Simulation summary

sphalerite ZnSe was studied in Stillinger-Weber (force field), where its Voigt–Reuss–Hill shear modulus equals 26.92 GPa, its E_VRH equals 70.61 GPa, its E − EWZ equals 0.00 meV atom⁻¹, its ν (Hill average) equals 0.312, its longitudinal wave velocity of the polycrystalline aggregate equals 4.324 km s⁻¹ and its polycrystalline shear wave velocity equals 2.261 km s⁻¹. Measurements on it find a shear modulus of 28.9 GPa (polycrystal, ultrasonic pulse-echo overlap), a Young's modulus of 71 GPa (Kodak Irtran 4), a Poisson's ratio of 0.28 (zinc blende), a longitudinal speed of sound of 4.27 km/s (298 K) and a transverse speed of sound of 2.46 km/s.

Within DFT (PBE), GeCuPF (P4/mmm, No. 123) (in the unit cell of SnCuPF) is found to have a bulk modulus B of 32 GPa.

Within r2SCAN meta-GGA, RbSrVO4 (P212121) is found to have a net magnetic moment μ of 0.00 μB/atom.

Al₄C₂Ge (R3m, No. 160) was studied in DFT-LDA, where its volume equals 13.8 Å³/atom.

Mg2Zn2S3Se (P3m1) (+0.8% biaxial strain in the (0001) plane) was studied in DFT (PBEsol), where its volume equals 21.9 Å³/atom.

Ge₂SSe (P4/mmm, No. 123) was studied in r2SCAN meta-GGA, where its formation energy equals -0.13 eV per atom.

Al₄Te₂SeS (P3m1, No. 156) was studied in PBE+D3(BJ), where its hole effective mass (harmonic mean over directions) equals 0.377 m_e.

Zn₄Cd₃MgO₈ (P3m1, No. 156) (ε_[0001] = -0.5%, uniaxial) was studied in MACE-MPA-0 (machine-learned potential), where its strain energy Es equals 0.136 meV atom⁻¹ and its σ (uniaxial, tension positive) equals -0.617 GPa.

Within DFT (PBEsol), Al₂Cr₃TiC₂ (P3m1, No. 156) (ε_[112̄0] = +2.4%, uniaxial) is found to have an average Poisson strain of -0.511 %.

NbZrHf₂O₈ (C222, No. 21) was studied in DFT (PBE), where its volumetric mass density equals 6.584 g/cm3, its mean nearest-neighbor separation equals 2.054 angstrom, its unit cell dimension a equals 5.679 angstrom, its lattice constant b equals 10.47 angstrom, its unit-cell edge length c equals 5.677 angstrom and its Nb-site bond length averaged over the 6 nearest neighbours equals 2.054 angstrom.

Within PBE+D3(BJ), Mo₃NbSe₈ (Pmm2, No. 25) (ε_[001] = -1.5%, uniaxial) is found to have a volume of 19.7 Å³/atom.

Within HSE06@PBE, Bi₃SbSTe₅ (P1, No. 1) (applied [010]–[100] shear of +0.75%) is found to have a calculated minimum direct band gap of 0.608 eV.

Within HSE06@PBE, CdS (P6₃mc, No. 186) is found to have a calculated minimum direct band gap of 2.058 eV. Measurements on CdS (zincblende, F-43m) find a band gap of 2.4 eV (300 K, direct).

Within DFT (PBE), ZrHfC₂ (R3̄m, No. 166) (applied [11̄00]–[0001] shear of +1.5%) is found to have a mean nearest-neighbor separation of 2.318 angstrom, a shortest C–neighbor distance in the first coordination shell of 2.312 angstrom and a largest C–ligand distance in the first coordination shell of 2.359 angstrom.

Within DFT (PBE), Nb₂LiRbO₆ (R32, No. 155) is found to have an electron band mass of 0.48 m_e.

InCuTe₂ (R3̄m, No. 166) was studied in WC, where its volume equals 24.4 Å³/atom. Experiment gives InCuTe2 (I-42d) a volume of 29.33 Å³/atom (diffraction).